Compound & Symmetry & Case & lab value & Theory & Remark & Result \\
\hline
ordered Si0.5Ge0.125Sn0.375 & No. 8 & biaxial ε_∥ = -1.5%, (001) plane & - & LDA & - & density of states within about 0.2 eV of the Fermi level 0.121 states/eV per atom; energy relative to the unstrained cell 4.272 meV/atom; mean in-plane stress, positive in tension -1.902 GPa \\
tetragonal Sr2ZnMoO6 & - & - & band gap = 2.7 eV (powder, diffuse reflectance) & PBEsol & - & calculated band gap 2.19 eV \\
VWSi4 (vanadium tungsten silicide) & No. 65 & uniaxially strained by +1% along [100] & - & PBE & - & density of states within about 0.2 eV of the Fermi level 0.327 states/eV per atom \\
LiGaS2 (lithium gallium disulfide) & No. 164 & biaxial ε_∥ = -1.5%, (0001) plane & - & PBE & - & energy relative to the unstrained cell 4.640 meV/atom; mean in-plane stress, positive in tension -2.819 GPa \\
Pt6GeSi2 & No. 174 & under an applied pressure of 9 GPa & - & SCAN & - & calculated band gap 0.00 eV \\
CaHfNi2C2 (calcium hafnium nickel carbide) & No. 115 & biaxial ε_∥ = -2%, (001) plane & - & LDA & - & density of states within about 0.2 eV of the Fermi level 0.400 states/eV per atom; mean in-plane stress, positive in tension -9.147 GPa \\
WN (tungsten mononitride) & No. 194 & - & WN (P-6m2): volume = 10.23 Å³/atom (diffraction) & PBEsol & - & volume 10.0 Å³ per atom \\
ordered NiGe0.25Si0.75 & No. 6 & - & - & LDA & doubtful: it includes the strain energy of another functional's geometry & formation energy -0.52 eV per atom \\
siderite (iron(II) carbonate) & No. 167 & uniaxially strained by +3% along [1-100] & unstrained FeCO3 (calcite type, R-3c): ordered moment = 5 μB (for Fe, neutron diffraction) & PBEsol & - & density of states within about 0.2 eV of the Fermi level 0.908 states/eV per atom; spin polarisation near the Fermi level -100 %; largest spin moment on one atom 3.382 μB; energy relative to the unstrained cell 3.033 meV/atom; uniaxial stress, positive in tension 3.805 GPa \\
HfZr5Ti4Si6 & Amm2 & - & - & PBE & - & formation energy -0.86 eV per atom \\
ordered MoSSe0.5Te0.5 & No. 6 & - & - & PBE+D3(BJ) & - & volume 19.6 Å³ per atom \\
stannite Cu2HgGeS4 & I-42m & +2% biaxial strain in the (001) plane, other dimensions held & unstrained Cu2HgGeS4 (high-temperature orthorhombic, Pmn21): band gap = 1.6 eV & LDA & - & calculated band gap 0.00 eV \\
ordered Hf0.25Zr0.75O2 & No. 1 & biaxial ε_∥ = -4.5%, (001) plane & - & PBE & - & longest distance from Zr to its first shell of neighbours 2.363 Å; strain normal to the (001) plane 4.397 % \\
Zr3Nb2Cr3N8 (zirconium niobium chromium nitride) & No. 6 & in the Ti3Nb2Cr3N8 lattice & - & PBEsol & - & density of states within about 0.4 eV of the Fermi level 0.386 states/eV per atom; spin polarisation near the Fermi level 3.07 %; largest spin moment on one atom 1.633 μB \\
wurtzite AlP & P63mc & - & AlP (F-43m): bulk modulus = 95 GPa & PBE+D4 & - & bulk modulus 88 GPa \\
WMoS4 & - & sheet, +1% biaxial strain in its plane & - & HSE06 & - & ionization energy 6.23 eV \\
As3Sb & No. 6 & under an applied pressure of 2 GPa & - & PBEsol & - & longest distance from As to its first shell of neighbours 3.181 Å; change in volume -3.664 % \\
BaAl2HfO6 & P4/mmm & - & - & LDA (VWN) & - & hole mass (harmonic mean over directions) 1.959 m_e \\
Zn3InMnO6 (zinc indium manganese oxide) & No. 8 & - & - & r2SCAN & - & largest spin moment on one atom 3.610 μB \\
Sc4YInN6 (scandium yttrium indium nitride) & No. 12 & - & - & PBEsol & doubtful & electron effective mass 0.32 electron masses \\
CrMoO6 (chromium molybdenum oxide) & - & ultrathin sheet, +0.5% equibiaxial in-plane strain & - & HSE06 & doubtful & ionization energy 9.86 eV \\
SiC (carborundum) & No. 156 & - & - & MEAM (force field) & - & energy relative to the P63mc structure 0.21 meV/atom \\
Na2PtSi2 (sodium platinum silicide) & No. 164 & - & - & WC & - & volume 28.8 Å³ per atom \\
Nb-Co-Cu compound NbCoCu & No. 74 & uniaxially strained by +2.4% along [001], zero transverse strain & - & r2SCAN & - & mean distance to the nearest neighbour 2.531 Å; shortest distance from Nb to its first shell of neighbours 2.811 Å; longest distance from Nb to its first shell of neighbours 2.995 Å \\
InAuO & P4/mmm & - & - & WC & - & density of states within about 0.2 eV of the Fermi level 0.344 states/eV per atom \\
WRuN (tungsten ruthenium nitride) & No. 129 & uniaxially strained by -2.4% along [100] & - & r2SCAN & - & density of states within about 0.2 eV of the Fermi level 0.691 states/eV per atom; energy relative to the unstrained cell 11.15 meV/atom; uniaxial stress, positive in tension -12.79 GPa \\
ZrHfSi2 & Pm & on the lattice of ZrTiSi2 & - & PBEsol & - & mean distance to the nearest neighbour 2.525 Å; mean distance from the Hf site to its 7 nearest neighbours 2.687 Å \\
FeRhPtAl & Pmmm & - & - & PET-OMat-S (machine-learned potential) & - & volume 14.0 Å³ per atom \\
Fe-Co-Pd compound FeCoPd & No. 25 & in the FeCoNi lattice & - & PBE & - & calculated band gap 0.00 eV \\
MgGa2O4 (magnesium gallium oxide) & No. 227 & in the CdGa2O4 lattice & - & PBEsol & - & calculated band gap 2.54 eV \\
ordered In0.5Ga0.5SbN2 & No. 160 & - & - & PBE & - & density 6.209 g/cm³; mean distance to the nearest neighbour 2.128 Å; lattice constant a 3.783 Å; lattice constant c 31.33 Å; mean distance from the Sb site to its 4 nearest neighbours 2.201 Å \\
Ga3AlPSb3 & Cm & - & - & PET-MAD-S 1.6 (machine-learned potential) & - & bulk modulus 54 GPa \\